First-principles data

- monoclinic ordered SnS0.5Se0.5 [P21/c, no. 14]: r²SCAN (remark: doubtful: it includes the strain energy of another functional's geometry) heat of formation -0.46 eV atom⁻¹
- orthorhombic TaZr3Si3Ge [Pmm2, no. 25]: PET-MAD-S 1.6 (machine-learned potential) volume per atom 17.9 Å^3/atom
- monoclinic GaInPSb [C2/m, no. 12]: PET-OMat-S (machine-learned potential) volume per atom 22.5 Å^3/atom
- tetragonal TaNb2P3 [I4/mmm, no. 139], at 8 GPa: AM05 mean density of states in a window of roughly ±0.2 eV centred on E_F 0.698 states/eV per atom
- GeBi2Te4, atomically thin sheet, +2% uniaxial strain along a shortest lattice vector: r²SCAN mean NN distance 3.016 Å, thickness t measured between outermost atomic centres 11.25 Å, distance from germanium to the closest atom in its first coordination shell 2.826 Å, longest Ge–X distance (X = first-shell neighbor) 2.862 Å, lateral strain ε_lat (in-plane) -0.518 %
- trigonal HgZnSTe [P3m1, no. 156], -0.75% biaxial strain in the (0001) plane: GGA-PBE theoretical band-gap energy 0.00 eV
- monoclinic Au9InSn2 [P2, no. 3], +3.6% biaxial strain in the (001) plane: WC mean density of states in a window of roughly ±0.4 eV centred on E_F 0.333 states/eV per atom
- Sn2GeMgO4, atomically thin sheet, +0.8% uniaxial strain along a shortest lattice vector: r2SCAN+rVV10 direction-averaged hole mass m_h (harmonic mean) 4.298 m0, energy difference ΔE with respect to the unstrained lattice 0.235 meV per atom, σ_2D (uniaxial, tensile positive) 0.278 N/m
- RbAlPBr [Cc], +1% biaxial strain in the (100) plane: GGA-PBEsol longest Rb–X distance (X = first-shell neighbor) 3.861 Å, (100) out-of-plane strain -0.931 %
- tetragonal Mn2CoNi [P4/mmm, no. 123]: r²SCAN magnetic moment 2.27 μB per atom
- trigonal Ga5BN4P2 [P3m1, no. 156]: GGA-PBEsol heat of formation -0.40 eV atom⁻¹
- rhombohedral CoInO3 [R32, no. 155], at 4 GPa: GGA-PBEsol volume per atom 10.3 Å^3/atom
- tetragonal Cd3S2Se [I-4m2, no. 119]: GGA-PBE (remark: without LO-TO splitting) ω_max(Γ) 267 cm^-1
- cubic tungsten [Im-3m, no. 229]: r²SCAN bulk modulus B_0 331 GPa; vs expt.: bulk modulus = 323.2 GPa (bcc)
- hexagonal Au4InGe [P-6m2, no. 187]: GGA-PBEsol mean density of states in a window of roughly ±0.2 eV centred on E_F 0.325 states/eV per atom
- monoclinic Ga6N5P [Cm, no. 8]: GGA-PBE distance from nitrogen to the closest atom in its first coordination shell 1.965 Å, longest N–X distance (X = first-shell neighbor) 2.063 Å
- NaLaTi2O6 [P4/mmm]: GGA-PBEsol heat of formation -3.15 eV atom⁻¹
- tetragonal CaRuO2Se [P4/mmm, no. 123], at 10 GPa: LDA (remark: doubtful) magnetic moment 0.00 μB per atom
- trigonal Na3Cl2I [P-3m1, no. 164]: LDA volume per atom 23.7 Å^3/atom
- MnFe3 [P-6m2]: PET-OMat-S (machine-learned potential) heat of formation 0.04 eV atom⁻¹
- ZrSnS4, atomically thin sheet: r²SCAN electron affinity 6.20 eV
- hexagonal K3In3Bi2 [P-6m2, no. 187]: GGA-PBEsol heat of formation -0.08 eV atom⁻¹
- rhombohedral InGaAl2S6 [R3, no. 146]: SevenNet-l3i5 (machine-learned potential) Hill-averaged shear modulus G_H 29.61 GPa, Young's modulus (Voigt–Reuss–Hill average) 79.88 GPa, elastic constant C11 143.7 GPa, elastic constant C12 77.41 GPa, elastic constant C13 52.87 GPa, elastic constant C33 140.9 GPa
- rhombohedral Ba2HgB2O6 [R-3m, no. 166], at 2.5 GPa: PBE0@PBE theoretical E_g (direct) 4.085 eV
- hexagonal GaBP2 [P-6m2, no. 187]: r2SCAN+rVV10 (remark: doubtful) direction-averaged hole mass m_h (harmonic mean) 0.629 m0
- NbTaC2 [R3m]: PET-OMAD-S (machine-learned potential) volume per atom 13.8 Å^3/atom
- FeNi7 [Cmmm], -1.2% uniaxial strain along [001]: GGA-PBEsol mean density of states in a window of roughly ±0.2 eV centred on E_F 1.253 states/eV per atom, spin polarization around the Fermi energy -72.92 %, maximum site-projected spin moment 2.736 μB, energy difference ΔE with respect to the unstrained lattice 1.494 meV per atom, uniaxial stress (tension positive) -3.759 GPa
- RhPt [R-3m]: GGA-PBEsol ρ 17.35 g/cc, mean NN distance 2.717 Å, unit-cell parameter a 2.727 Å, unit-cell parameter c 13.28 Å, Rh-site bond length averaged over the 12 nearest neighbours 2.722 Å
- orthorhombic HfCoNiSi2 [Cccm, no. 66]: r²SCAN (remark: doubtful: it includes the strain energy of another functional's geometry) heat of formation -0.72 eV atom⁻¹
- ordered W0.5Mo0.5Se2, atomically thin sheet, +1% biaxial strain in its plane: WC m_e* 0.42 m0
- hexagonal BiTeF [P63mc, no. 186]: GW (G0W0@PBE) theoretical band-gap energy 1.38 eV
- rutile cobalt(II) fluoride: r2SCAN+rVV10 maximum site-projected spin moment 2.610 μB; vs expt.: ordered moment = 2.57 μB (rutile, powder, for Co, neutron diffraction)